DFT results

| crystal | symmetry | system | functional | mean atomic volume [Å³/atom] | lab value |
|---|---|---|---|---|---|
| AlHfSr$_2$O$_6$ | Fm$\bar{3}$m, cubic | - | LDA | 11.9 | - |
| NbTi$_3$C$_2$N$_2$ | P4mm, tetragonal | - | PET-OMAD-S (machine-learned potential) | 9.9 | - |
| GaAl3As2Sb2 | Cm | - | r2SCAN | 26.0 | - |
| Ni$_3$RbCs$_2$H$_9$ | R$\bar{3}$m, rhombohedral | - | PBEsol | 12.5 | - |
| Ga$_2$AgLiTe$_4$ | I$\bar{4}$, tetragonal | +2.4% strain applied along the [110] axis | HSE06 | 30.7 | - |
| BaCaNb2O6 | Fm-3m | at 7.5 GPa | r2SCAN | 12.8 | - |
| Mo$_2$TaTi$_2$ | R$\bar{3}$m, rhombohedral | - | r2SCAN | 16.4 | - |
| ZnBa$_2$As$_2$ | Ibam, orthorhombic | - | HSE06 | 30.8 | volume 30.14 Å³/atom (200 K, diffraction) |
| ordered GeS₀.₂Se₀.₂Te₀.₆ | No. 8 | +2% biaxial strain in the (001) plane | HSE06 | 26.1 | - |
| TiAs | P$\bar{6}$m2, hexagonal | biaxially strained by -2% in the (0001) plane | MACE-MPA-0 (machine-learned potential) | 16.9 | - |
| TaAu2 | P6/mmm | - | sX-LDA | 16.7 | - |
| Pt$_6$Ti$_2$HfSr$_3$ | Cmmm, orthorhombic | - | PBEsol | 19.8 | - |
| MoWS$_4$ | P$\bar{6}$m2, hexagonal | -1% strain applied along the [11$\bar{2}$0] axis | PET-OMAD-S+D3(BJ) (machine-learned potential) | 16.3 | - |
| ZnCaP | C2/m, monoclinic | - | PET-MAD-S 1.6+D3(BJ) (machine-learned potential) | 20.6 | - |
| SnPd$_2$Zr | P6$_3$/mmc, hexagonal | - | PBEsol | 18.2 | - |
| rock salt GaN | Fm$\bar{3}$m, cubic | - | PBEsol | 9.4 | GaN (P63mc): volume 11.52 Å³/atom (diffraction) |
| ScSi$_2$ | P6/mmm, hexagonal | - | r2SCAN-L | 16.8 | volume 14.97 Å³/atom (diffraction) |
| AsN | C2/m | - | rev-vdW-DF2 | 23.7 | - |
| LiGeP | P3m1, trigonal | - | r2SCAN | 19.0 | - |
| PbCsCO$_3$F | P$\bar{6}$m2, hexagonal | - | HSE06 | 18.3 | volume 18.35 Å³/atom (293 K, diffraction) |
| CsCl-type RhHf | - | - | LDA | 16.5 | volume 16.80 Å³/atom (diffraction) |
| SnZnAgCuS$_4$ | I$\bar{4}$, tetragonal | - | r2SCAN0 | 21.3 | - |
| TlLiRb$_2$Cl$_6$ | Fm$\bar{3}$m, cubic | - | PET-OMat-S (machine-learned potential) | 28.5 | - |
| KHI$_2$ | P6$_3$/mmc, hexagonal | - | PET-OMat-S+D3(BJ) (machine-learned potential) | 44.5 | - |